Calculated properties

At the GGA-PBEsol level, Sc$_3$Ag$_3$Te$_2$Se$_4$ (space group C2/m) shows a cell volume per atom of 22.3 Å3/atom.
Experimentally, BiF3 (Fm-3m) has a volume of 12.10 Å³/atom (295 K, diffraction). According to GGA-PBEsol, BiF$_3$ (space group P-3c1) has a cell volume per atom of 12.8 Å3/atom.
According to r²SCAN, Ba$_3$ReO$_6$ (space group I4/m) has a cell volume per atom of 16.7 Å3/atom.
According to GGA-PBEsol, WNi$_2$Ru$_2$ (space group C2/m) has a cell volume per atom of 12.7 Å3/atom.
At the vdW-DF3-opt1 level, HgCd3S4 (space group Amm2) shows a cell volume per atom of 25.3 Å3/atom.
According to PET-OMAD-S (machine-learned potential), La$_3$AuZn$_2$ (space group P4/mmm) (remark: doubtful: it relaxed to a cell whose proportions differ from the given one's by over 8%) has a cell volume per atom of 25.1 Å3/atom.
At the GGA-PBEsol level, SbTeSe (space group C2/m) shows a cell volume per atom of 29.3 Å3/atom.
Experiment gives CuInSe2 (I-42d) a volume of 24.26 Å³/atom (diffraction). At the r²SCAN+D3(BJ) level, CuInSe$_2$ (space group C2) shows a cell volume per atom of 23.3 Å3/atom.
According to SevenNet-l3i5 (machine-learned potential), ZnCdHg$_2$S$_3$Se (space group Pm) has a cell volume per atom of 25.9 Å3/atom.
Experiment gives AgAlTe2 (I-42d) a volume of 29.31 Å³/atom (diffraction). At the PBE0 level, chalcopyrite AgAlTe$_2$ shows a cell volume per atom of 30.7 Å3/atom.
At the DFT-LDA level, Cd$_3$PbS$_4$ (space group Pm-3m) shows a cell volume per atom of 20.7 Å3/atom.
According to r²SCAN, CdNbVO$_6$ (space group Amm2) has a cell volume per atom of 18.7 Å3/atom.
According to HSE, Ba$_2$AuO$_2$F (space group R-3m) has a cell volume per atom of 22.7 Å3/atom.
At the rev-vdW-DF2 level, Pd$_5$SnTe$_2$ (space group Fmmm) shows a cell volume per atom of 19.9 Å3/atom.
According to SevenNet-l3i5 (machine-learned potential), BaCaAg$_2$Zn$_2$ (space group P-3m1) has a cell volume per atom of 26.2 Å3/atom.
According to GGA-PBEsol, Au$_2$Zn$_2$In (space group P4/mbm) has a cell volume per atom of 17.6 Å3/atom.
At the HSE level, Ba$_2$Sr$_2$SO$_3$ (space group I4/mmm) shows a cell volume per atom of 22.7 Å3/atom.
According to MS2, Fe$_6$SiGe (space group P4/mmm) (remark: doubtful: the cells may be in different spin or electronic states, so their differences needn't come from the stated change) has a cell volume per atom of 10.8 Å3/atom.
According to GGA-PBEsol, Rh$_3$Co$_2$Ru$_2$Ti (space group Pmm2) has a cell volume per atom of 13.0 Å3/atom.
At the PET-MAD-S 1.6 (machine-learned potential) level, BaSrMgS$_2$Br$_2$ (space group Cmcm) shows a cell volume per atom of 28.3 Å3/atom.
According to MACE-MPA-0 (machine-learned potential), CrB-type YSi (space group Cmcm) has a cell volume per atom of 21.7 Å3/atom.
According to r²SCAN, In6CN2 (space group P-1) has a cell volume per atom of 17.3 Å3/atom.
At the r²SCAN+D3(BJ) level, PtSeO$_4$ (space group Cmcm) shows a cell volume per atom of 11.8 Å3/atom.
According to EAM (force field), Fe4Pt2Pd2Ni (space group C2/m) (remark: doubtful: it relaxed to a cell whose proportions differ from the given one's by over 8%) has a cell volume per atom of 12.7 Å3/atom.